Computed values

| Formula | Symmetry | Case | Theory | Remark | Volume [Å³/atom] | observed |
|---|---|---|---|---|---|---|
| magnesium scandium carbide MgSc$_{2}$C$_{2}$ | P$\bar{6}$m2 | (0001) in-plane biaxial strain of -1% | DFT-PBE | - | 15.5 | - |
| CN$_{2}$NbTi$_{2}$ | Amm2 | (100) in-plane biaxial strain of +0.5% | DFT-r2SCAN | - | 10.2 | - |
| rutile NbO2 | P42/mnm | - | DFT-r2SCAN | - | 12.1 | NbO2 (I41/a): volume 11.59 Å³/atom (diffraction) |
| Cd$_{6}$S$_{2}$Se$_{3}$Te | P31m | under uniaxial strain of +1.2% in the [0001] direction | Stillinger-Weber (force field) | - | 27.8 | - |
| magnesium cobalt oxide MgCo$_{7}$O$_{8}$ | P3m1 | - | SevenNet-0 (machine-learned potential) | not the ground state | 12.2 | - |
| magnesite (magnesium carbonate) | - | - | rSCAN | - | 9.2 | volume 9.32 Å³/atom (diffraction) |
| nickel zinc oxide NiZn$_{2}$O$_{3}$ | Cm | - | rigid-ion Morse (force field) | not the ground state | 11.7 | - |
| Cu$_{3}$Zn$_{2}$Al intermetallic | P4/mmm | - | PET-OMat-S (machine-learned potential) | - | 13.0 | - |
| SnSi3 | P3m1 | - | DFT (LDA) | - | 22.8 | - |
| FeNi intermetallic | Pm$\bar{3}$m | - | rev-vdW-DF2 | - | 11.3 | FeNi (P4/mmm): volume 11.49 Å³/atom (diffraction) |
| Ge$_{3}$Se$_{3}$Sn$_{2}$Te$_{2}$ | R3m | under uniaxial strain of +1.2% in the [010] direction | DFT-PBEsol | - | 25.5 | - |
| BaCaTi2O6 | Cm | - | DFT-PBE | - | 12.8 | - |
| hafnium tantalum niobium nitride HfTaNb$_{2}$N$_{4}$ | P3m1 | ordered P3m1 structure with 10% unlike-atom pairs | PET-OMat-S (machine-learned potential) | - | 11.0 | - |
| ScPb2TaO6 | Pmm2 | +1% uniaxial strain along [001] | MACE-MPA-0 (machine-learned potential) | - | 14.3 | - |
| SrCoNiF7 | C2 | - | PBE+U | - | 12.8 | - |
| GeSb$_{4}$SnTe$_{8}$ | Cm | (001) in-plane biaxial strain of -1.2% | DFT-PBEsol | - | 31.7 | - |
| CuH$_{12}$N$_{2}$O$_{6}$Sn | P$\bar{1}$ | (100) in-plane biaxial strain of +3% | rev-vdW-DF2 | - | 8.1 | unstrained CuH12N2O6Sn (P-1): volume 7.88 Å³/atom (diffraction) |
| barium titanium tin oxide Ba$_{3}$Ti$_{2}$SnO$_{9}$ | Cmmm | - | PBEsol+U | - | 13.3 | - |
| tetragonal lead titanate | - | under uniaxial strain of +1.2% in the [001] direction | SevenNet-l3i5 (machine-learned potential) | - | 14.3 | unstrained PbTiO3 (P4mm): volume 12.62 Å³/atom (298 K, diffraction) |
| cobalt platinum nickel silicide Co$_{2}$PtNiSi$_{4}$ | Pm | (001) in-plane biaxial strain of -1% | GFN1-xTB (tight binding) | doubtful: it relaxed to a cell whose proportions differ from the given one's by over 8% | 13.6 | - |
| Li$_{8}$OS$_{3}$ | Pm$\bar{3}$m | - | PBEsol+D3(BJ) | - | 12.8 | - |
| BInN$_{2}$ | P$\bar{6}$m2 | - | DFT (LDA) | - | 13.7 | - |
| Cr23C6-type Al$_{2}$B$_{6}$Ni$_{21}$ | - | - | DFT-PBE | - | 9.8 | - |
| hafnium zirconium titanium silicide HfZrTi$_{2}$Si$_{4}$ | Pm | (001) in-plane biaxial strain of +1% | PET-OMat-S (machine-learned potential) | - | 16.5 | - |
| SnGeSi12 | R3m | -1.5% biaxial strain in the (0001) plane | GFN1-xTB (tight binding) | - | 22.3 | - |
| CRuS | Pmn2$_{1}$ | - | PET-MAD-S 1.6 (machine-learned potential) | - | 11.8 | - |
| barium strontium zirconium oxide BaSrZr$_{2}$O$_{6}$ | Amm2 | - | rigid-ion Morse (force field) | doubtful | 14.6 | - |
| silver copper selenide Ag$_{2}$Cu$_{3}$Se$_{4}$ | P$\bar{4}$3m | - | DFT (LDA) | - | 21.0 | - |
| TiTaRu$_{2}$ intermetallic | P4/mmm | (001) in-plane biaxial strain of -1% | DFT-PBEsol | - | 14.6 | - |
| hafnium titanium silicide HfTiSi$_{2}$ | Pmm2 | - | PET-OMat-S (machine-learned potential) | - | 16.7 | - |
| hafnium cobalt germanide Hf$_{4}$Co$_{7}$Ge$_{6}$ | Im$\bar{3}$m | (110) in-plane biaxial strain of +2.4% | DFT-PBEsol | - | 14.1 | - |
| magnesium cadmium lead oxide MgCdPb$_{2}$O$_{4}$ | P4mm | 4 GPa | rev-vdW-DF2 | - | 15.7 | - |